Calculated properties

We ran PBE0 on CoNb2O6 (Pbcn) and found that its low-frequency dielectric constant is 24. As measured, it has a static permittivity of 22 (ceramic, at 6.7 GHz). When V$_2$AlC MAX phase (No. 194) is calculated with r²SCAN0, the V/N is 12 Å^3/atom. When PtTe (R-3m) is calculated with BEEF-vdW, the cell parameter a is 4.044 Å and the cell length c is 20.872 Å. Measurements on it find a = 3.963, c = 19.983 Å (ZrCl type, monoclinic structure described in idealised rhombohedral symmetry, hexagonal axes). We ran HSE06 on rock-salt MgS (Fm-3m) (remark: of the electrons alone, at long wavelengths) and found that its index of refraction is 2.23 and its Δn is 0.000. In experiments on it, the refractive index is 2.271 (B1, at 589 nm). We ran vdW-DF-cx on cubic BaTiO$_3$ and found that its V/N is 13 Å^3/atom. Experiment gives it a volume of 12.86 Å³/atom (diffraction). When CuAlTe$_2$ (No. 122) (geometry optimized at the r²SCAN+rVV10 level) is calculated with HSE06 with spin-orbit coupling, the theoretical E$_g$ (direct) is 2.05 eV. When CuAlTe2 (I-42d) is measured, the band gap is 2.06 eV. When rhombohedral Sb$_2$Te$_3$ (No. 166) is calculated with HSEsol, the compression modulus is 31 GPa. Experimentally, it has a bulk modulus of 40 GPa (equation of state with B' = 4.0). When marcasite FeTe$_2$ (No. 58) is calculated with r²SCAN-L, the cell parameter a is 5.272 Å, the unit cell dimension b is 6.268 Å and the cell length c is 3.891 Å. When it is measured, a = 5.29, b = 6.27, c = 3.86 Å (on the paper's own axes).